DFT results

Calculations on the (110) surface of Sr2PtIrO6 in C2/m (ending in half a plane of Pt over O) with DFT-r2SCAN yield a moment within spheres of topmost atoms (O) of 0.12 μB.

With DFT-r2SCAN, we obtain for trigonal Li13Sn5(10-10) surface in #164 (Li4Sn2-terminated, with Li5Sn beneath) a tensile surface stress averaged over directions of -0.4 N/m.

With r2SCAN+rVV10, we obtain for monoclinic CrNiSe4 in #10 a net moment of 0.0 μB/atom.

With r2SCAN+U, we obtain for orthorhombic O5PW in #33 a volume of 14 Å³/atom. Measurements on it find a volume of 13.67 Å³/atom (diffraction).

With DFT-HSE06, we obtain for orthorhombic Al2As2Cs2O7(010) surface in #44 (terminated by half a layer of Cs2O, with AlO beneath, from the bulk band edges) an electron affinity of 0.5 eV.

With DFT-r2SCAN, we obtain for V_N-mediated S_N diffusion in WC-type NTa a migration barrier (within the (0 0 1) plane) of 4.93 eV, a top of the highest hop in which the guest moves of 4.68 eV and a upper bound on the migration barrier (in all three dimensions) of 7.99 eV.

With DFT-r2SCAN, we obtain for Nb in dilute solid solution in hcp Ru in #194 (remark: it replaces Ru) a heat of solution from its element of -0.53 eV, a heat of solution at saturation of 0.25 eV, a change of volume of 4.1 Å³ per solute atom and a strongest binding with a neighbouring vacancy of 0.21 eV.

Calculations on orthorhombic Al2GaY6(110) surface in #71 (terminated by 2 Ga, with Y beneath and, on the other side, Y-terminated, with 2 Y beneath) with DFT-r2SCAN yield a mean surface energy of 1.16 J/m² and a mean tensile surface stress averaged over directions of 0.3 N/m.

With DFT-r2SCAN, we obtain for AuCu3-type Sn3Y(100) surface in #221 (YSn-terminated, with 2 Sn beneath and, on the other side, terminated by 2 Sn, with YSn beneath) a mean surface energy of 0.59 J/m² and a mean tensile surface stress averaged over directions of 1.9 N/m.

With r2SCAN with HSE06 band edges, we obtain for interstitial O in K5Na3Mo4O16 in P1 a zero phonon line (hole capture at charge -1) of 3.45 eV and a relaxation energy (hole capture at charge -1) of 2.63 eV.

Calculations on a Mg atom occupying an In lattice site adjacent to a Si atom occupying an In lattice site in bixbyite In2O3 with DFT-r2SCAN (remark: the host may rearrange around Mg_In–Si_In(+2); the host may rearrange around Mg_In(+1)) yield a binding energy (positive if they attract) (Mg_In(+1) + Si_In(+1) → Mg_In–Si_In(+2)) of 0.40 eV.

With DFT-r2SCAN, we obtain for a dilute Sb solute in A15 V3Si in Pm-3n (remark: it replaces Si) a heat of solution at saturation of 0.16 eV and a change of volume of 8.2 Å³ per solute atom.